We ran HSE on Co2TaTi5 (P-4m2, No. 115) and found that its cell volume per atom is 14.8 Å^3/atom. When V2TiZr2N5 (R3m) is calculated with GGA-PBEsol, the cell volume per atom is 10.0 Å^3/atom. We ran GGA-PBEsol on Al4N2AsSb (Pmm2) (+2% biaxial strain in the (100) plane) (remark: doubtful: the k-mesh, or the interpolation on it, may be too coarse) and found that its cell volume per atom is 16.5 Å^3/atom. We ran SevenNet-0 (machine-learned potential) on Pd2PtYb (P4/mmm, No. 123) (-1.6% isotropic strain within the (001) plane) and found that its cell volume per atom is 16.8 Å^3/atom. When AgBiSn (Cm, No. 8) is calculated with GGA-PBEsol, the cell volume per atom is 26.6 Å^3/atom. When AlInN3Sc (P3m1, No. 156) (-1.2% strain applied along the [0001] axis) is calculated with SevenNet-l3i5 (machine-learned potential), the cell volume per atom is 13.6 Å^3/atom. We ran MACE-MPA-0 (machine-learned potential) on HfZrPt12In2 (I4/mmm) and found that its cell volume per atom is 16.6 Å^3/atom. We ran r²SCAN on Hf4TaC5 (I4/m) and found that its cell volume per atom is 12.2 Å^3/atom. We ran r²SCAN+D3(BJ) on B5CSi4Ti10 (Pm, No. 6) and found that its cell volume per atom is 13.1 Å^3/atom. When trüstedtite (Ni3Se4) (+1% isotropic strain within the (001) plane) is calculated with r²SCAN, the cell volume per atom is 17.6 Å^3/atom. In experiments on unstrained Ni3Se4 (C2/m), the volume is 16.79 Å³/atom (diffraction). We ran PET-OMat-S (machine-learned potential) on KNaPH (P3m1) (+1.5% uniaxial strain along [11-20]) and found that its cell volume per atom is 23.9 Å^3/atom. We ran PET-OMat-S (machine-learned potential) on Ba2FeMoO6 (P4/mmm, No. 123) and found that its cell volume per atom is 13.7 Å^3/atom. When Ba2FeMoO6 (Fm-3m) is measured, the volume is 13.13 Å³/atom (diffraction). We ran SevenNet-l3i5 (machine-learned potential) on vacancy-ordered double perovskite Rb2SeBr6 (Fm-3m) (+2.4% uniaxial strain along [111]) and found that its cell volume per atom is 36.1 Å^3/atom. When BPt6Zr2 (Fm-3m, No. 225) is calculated with HSE, the cell volume per atom is 15.6 Å^3/atom. We ran optB86b-vdW on Kr (Fm-3m, No. 225) and found that its cell volume per atom is 45.0 Å^3/atom. When CO (Fm-3m, No. 225) is calculated with r²SCAN+rVV10, the cell volume per atom is 7.7 Å^3/atom. When BiLaO6Sn2 (R-3, No. 148) is calculated with GGA-PBEsol, the cell volume per atom is 16.4 Å^3/atom. We ran MACE-MPA-0 (machine-learned potential) on BaMn2Si2 (I4/mmm, No. 139) (remark: doubtful: it relaxed to a cell whose proportions differ from the given one's by over 8%) and found that its cell volume per atom is 20.4 Å^3/atom. When monoclinic CoGe is calculated with optPBE-vdW, the cell volume per atom is 13.5 Å^3/atom. When Se5TeTi2Zr (P3m1, No. 156) is calculated with rev-vdW-DF2, the cell volume per atom is 23.6 Å^3/atom. We ran SevenNet-0 (machine-learned potential) on FeSe (P6_3/mmc, No. 194) (remark: not the ground state) and found that its cell volume per atom is 14.9 Å^3/atom. Experiment gives it a volume of 17.02 Å³/atom (diffraction). When O6ScY3 (R-3, No. 148) (+3% strain applied along the [0001] axis) is calculated with MACE-MPA-0 (machine-learned potential), the cell volume per atom is 14.6 Å^3/atom. We ran GGA-PBEsol on Hg5S3Se3Zn (P3m1, No. 156) and found that its cell volume per atom is 26.1 Å^3/atom. We ran PET-MAD-S 1.6 (machine-learned potential) on La2Mg5Si3 (P4mm) and found that its cell volume per atom is 22.7 Å^3/atom. We ran r²SCAN+rVV10 on PtSn2TaTe8 (P3m1, No. 156) and found that its cell volume per atom is 29.5 Å^3/atom. When Fe2MnSi (Fm-3m, No. 225) (-1.5% isotropic strain within the (001) plane) is calculated with r²SCAN, the cell volume per atom is 10.6 Å^3/atom. As measured, unstrained Fe2MnSi (Fm-3m) has a volume of 10.92 Å³/atom (diffraction). When Cl3I (P-1, No. 2) (at a pressure of 0.5 GPa) is calculated with HSE06+D3, the cell volume per atom is 31.1 Å^3/atom. When Cl3I (P-1) at ambient pressure is measured, the volume is 30.47 Å³/atom (diffraction). When ZrSb2O6F2 (P-3m1) is calculated with rev-vdW-DF2, the cell volume per atom is 15.0 Å^3/atom. When Ga2SnTe (I-42d, No. 122) (-1.5% strain applied along the [100] axis) is calculated with r²SCAN, the cell volume per atom is 29.8 Å^3/atom. When Ba2H2Se (I4/mmm, No. 139) (+1.6% strain applied along the [100] axis) is calculated with r²SCAN, the cell volume per atom is 24.5 Å^3/atom. We ran MS0 on BeGe2MgP4 (I-4, No. 82) and found that its cell volume per atom is 19.6 Å^3/atom. When AlIn3P2Sb2 (Fmm2, No. 42) is calculated with r²SCAN, the cell volume per atom is 28.7 Å^3/atom.